DFT results

Ba2MgTeO6 (space group Fm-3m) by a hybrid's calculation of manganese's light (HSE06 ΔSCF on r²SCAN+U's structure, scaled to measurement) → emission energy Eem of Mn²⁺ 2.25 eV
CrVO4-type InPO4 by DFT-r2SCAN → cell volume per atom 12 A^3/atom; vs observed: volume = 11.75 Å³/atom (diffraction)
Ba2ScWO6 (space group Fm-3m), neutral vacancy on the oxygen sublattice by DFT-r2SCAN → change in total supercell magnetisation on introducing a vacancy 1.66 μ_B
NbO(AsO4) (space group P4/n) by DFT-HSE06 → calculated smallest direct band-gap energy Eg,dir 4.96 eV
RuOs3 (space group P-6m2), dilute Cu solute by DFT-r2SCAN → Cu solution energy E_sol 1.14 eV, enthalpy of solution of Cu at saturation 1.14 eV, Cu-induced volume change per dopant atom -0.9 Å³, excess of the dissolution enthalpy at saturation over its element-referenced value 0.00 eV
K2SrNi4Ge4 (space group I4/mmm) by r²SCAN+rVV10 → calculated band gap Eg 0.0 eV
UHf3C4 (0 0 1) (space group P4/nmm) by RPBE (remark: on (001), next to C and U) → RPBE activation energy for N2 dissociation from the gas phase 0.28 eV, DFT-RPBE energy of side-by-side N2 dissociation products -2.31 eV
SrZr2ON2 (0001) (space group P-3m1) by DFT-r2SCAN → WF 3.2 eV
Cu2Mn3O8 (space group C2/m) by r²SCAN+U → cell volume per atom 10 A^3/atom; vs observed: volume = 10.04 Å³/atom (diffraction)
CsPtGa4Sn2 (space group P4/mmm) by DFT-r2SCAN → bulk elastic modulus 32 GPa
wadeite-type K2Si4O9 by DFT-r2SCAN → clamped-ion permittivity ε∞ computed with the r2SCAN functional 2.61
Ta2VO3(AsO4)3 (space group P2/c), (010) surface by HSE06, as a correction to r²SCAN+rVV10 → HSE06-calculated ionization energy (IE) 10.48 eV
Y2Co2BeSi (space group C2/m) by DFT-r2SCAN → bulk elastic modulus 102 GPa
Li2Zr5N6 (0001) (space group R-3m) by DFT-r2SCAN → surface energy σ 0.5 J/m2
Na2CuV2O8 (space group P21) by r²SCAN+U → E_form -1.8 eV atom⁻¹
Zr3Be2PbSi2Bi (space group P3m1) by DFT-r2SCAN → calculated density 7.41 g cm⁻³, cohesive energy (E_coh) 4.89 eV atom⁻¹, electronic density of states at the Fermi level N(EF) 0.346 per eV per atom